First-principles data

| formula | space group | case | method | remark | result | observed |
|---|---|---|---|---|---|---|
| MnP-type palladium monosilicide | - | - | GGA-PBEsol | - | volume 14.6 Å³/atom | volume 14.65 Å³/atom (diffraction) |
| WGeSi | Cmcm | (100) surface, 4.6 Å film | GGA-PBEsol | doubtful | near-Fermi-level density of states (DOS, window half-width ≈ 0.2 eV) 0.867 states/eV per atom | - |
| rhombohedral ordered SnSi₁.₅Ge₀.₅C₂ | R3m, #160 | - | MACE-MPA-0 (machine-learned potential) | - | VRH shear modulus G 53.10 GPa; Hill-averaged Young's modulus 139.3 GPa; elastic constant C11 186.2 GPa; elastic constant C12 82.16 GPa; elastic constant C13 81.04 GPa; elastic constant C33 260.8 GPa | - |
| RuNiSi2 | Pmn21 | (100) surface, 9.0 Å film | HSE | - | work function 4.71 eV | - |
| delta-gallium selenide | P6₃mc, #186 | - | PBE+D3(BJ) | - | lattice parameter along the a axis 3.772 Å; lattice constant c 31.77 Å; mass per unit volume 5.044 g/cm^3; average nearest-neighbor distance 2.460 Å; average spacing between neighboring layers 7.944 Å | a = 3.755, c = 31.99 Å (δ, single crystal, X-ray diffraction); GaSe (hexagonal, layered): density 5.03 g/cm³ |
| rhombohedral C1 N1 Ta1 Ti1 | R3m, #160 | V_N⁰, supercell size: 28 atoms, reference: pure elements | GGA-PBE | - | defect formation enthalpy ΔHf 1.89 eV | - |
| C16 Zr₂Ni | - | (101)-oriented surface, 8.2 Å thick film | PET-OMat-S (machine-learned potential) | - | surface energy 1.63 J m⁻² | - |
| rutile tungsten dioxide | P4₂/mnm, #136 | - | DFT-LDA | - | lattice parameter along the a axis 4.932 Å; lattice constant c 2.660 Å; mass per unit volume 11.08 g/cm^3; average nearest-neighbor distance 1.955 Å; minimum nearest-neighbour distance 1.955 Å | WO2 (P21/c): density 10.8 g/cm³ |
| γ-indium monoselenide | - | two-dimensional (2D) nanosheet, 3L | PBEsol+D3(BJ) | - | computed bandgap 0.74 eV | InSe (gamma, layered, R3m): optical gap 1.69 eV (few layers, 3 layers, 300 K, photoluminescence) |
| CuScW2O8 | C2/c | - | GGA-PBEsol | - | mass per unit volume 7.413 g/cm^3; average nearest-neighbor distance 1.895 Å; lattice parameter along the a axis 9.487 Å; lattice constant b 11.51 Å; lattice constant c 4.957 Å; conventional unit-cell parameter β 91.10 ° | - |
| hexagonal As1 Cu1 Na1 | P6₃/mmc, #194 | - | r²SCAN | doubtful | near-Fermi-level density of states (DOS, window half-width ≈ 0.4 eV) 0.533 states/eV per atom | - |
| orthorhombic As2 Ba1 Ca2 | Cmc2₁, #36 | (100)-oriented surface, 4.6 Å thick film | WC | - | electron affinity 1.46 eV | - |
| monoclinic In2 N4 Sc1 Y1 | C2/m, #12 | - | GGA-PBE | - | lattice parameter along the a axis 10.83 Å; lattice constant b 3.363 Å; lattice constant c 5.844 Å; mass per unit volume 6.655 g/cm^3; average nearest-neighbor distance 2.316 Å; conventional unit-cell parameter β 100.2 ° | - |
| trigonal ordered MoS₀.₅SeTe₀.₅ | P3m1, #156 | V_S⁰, periodic cell with 24 atoms | PBE+D3(BJ) | - | computed E_gap (HOMO-LUMO) 0.000 eV | - |
| monoclinic ZrO2 | P21/c | (010) surface, 5.2 Å film | PET-MAD-S 1.6 (machine-learned potential) | - | surface energy 2.53 J m⁻² | ZrO2 (monoclinic, P21/c): mean surface energy 3.4 J/m² (surface enthalpy, anhydrous surface, averaged over facets, calorimetry on nanoparticles) |
| TiMoSi2 | P21/m | (010) surface, 9.9 Å film | GGA-PBEsol | - | surface energy 2.26 J m⁻² | - |
| MgO (magnesium oxide) | - | (110)-oriented surface, 10.5 Å thick film | PBE0@PBE | - | electron affinity 2.04 eV | MgO (Fm-3m): electron affinity 1 eV |
| rhombohedral Au1 In1 Se1 Te1 | R3m, #160 | (11-20)-oriented surface, 6.8 Å thick film | rev-vdW-DF2 | - | VBM depth below vacuum 5.00 eV | - |
| orthorhombic RbAlO₂ (rubidium aluminate) | Pna2₁, #33 | - | GGA-PBE | - | volume 16.1 Å³/atom | RbAlO2 (Fd-3m): volume 15.47 Å³/atom (diffraction) |
| hexagonal Nb1 Te4 W1 | P-6m2, #187 | - | SCAN | doubtful: it includes the strain energy of another functional's geometry | ΔHf -0.23 eV per atom | - |
| orthorhombic TiO₂ (titanium dioxide) | Pnma, #62 | - | revPBE | - | ΔHf -2.97 eV per atom | TiO2 (phase not stated): formation enthalpy -939.7 kJ/mol (298.15 K) |
| rhombohedral ordered Cd₀.₅Zn₀.₅O | R3m, #160 | (11-20)-oriented surface, 5.0 Å thick film | DFT-LDA | - | computed minimum direct band gap 1.022 eV | - |
| rhombohedral ordered Hf₀.₈Zr₀.₂C | R-3m, #166 | V_Hf⁰ (site 1 of 2), supercell size: 30 atoms, reference: pure elements | GGA-PBEsol | - | defect formation enthalpy ΔHf 9.97 eV | - |
| rhombohedral ordered MgSn₀.₅Ge₀.₅O₃ | R3, #146 | - | PBE0@PBE | - | computed widest gap in the density of states around EF 5.628 eV; computed E_gap (HOMO-LUMO) 5.628 eV | - |
| orthorhombic Co1 Si1 V1 | Pnma, #62 | (010)-oriented surface, 8.8 Å thick film | GGA-PBEsol | - | near-Fermi-level density of states (DOS, window half-width ≈ 0.2 eV) 1.199 states/eV per atom | - |
| cubic niobium-tin | - | Bi_Sn, 1 out of 8 | GGA-PBEsol | - | lattice parameter along the a axis 5.266 Å; average nearest-neighbor distance at the 12-coordinate dopant site 2.973 Å; ΔV_atom/V_atom 0.404 % | - |
| Ac | Fm-3m | - | r²SCAN | - | near-Fermi-level density of states (DOS, window half-width ≈ 0.4 eV) 1.573 states/eV per atom | - |
| ZnSe (zinc selenide) | - | film, in (110) orientation,, roughly 10 Å in thickness, outermost Se sites occupied by O | HSE06@PBE | - | VBM depth below vacuum 5.92 eV | - |
| tetragonal Pt2 Si2 Y1 | P4/nmm, #129 | - | rev-vdW-DF2 | doubtful: it includes the strain energy of another functional's geometry | ΔHf -1.09 eV per atom | - |
| orthorhombic ordered Mg₀.₅Zn₀.₅Sn₂O₅ | Amm2, #38 | N_O (next to 3 Sn and 1 Zn), N doping level: 5% | GGA-PBEsol | - | total spin magnetic moment of the cell 0.999 Bohr magnetons; max. atomic spin moment ms 0.353 Bohr magnetons | - |
| D022 tantalum trialuminide | - | (100)-oriented surface, 3.8 Å thick film | EAM (force field) | - | surface energy 1.14 J m⁻² | - |
| orthorhombic Cu2 Zn1 | Cmcm, #63 | (001)-oriented surface, 3.7 Å thick film | GGA-PBEsol | - | average nearest-neighbor distance 2.493 Å; vertical distance between the film's topmost and bottommost nuclei 1.923 Å; minimum nearest-neighbour distance 2.452 Å | - |